C18H20Au2N8 (P-1): calculated and measured properties

Volume
- experiment: 10.69 Å³/atom (173 K, diffraction)
- calculated, r²SCAN+rVV10: 9.77 Å³/atom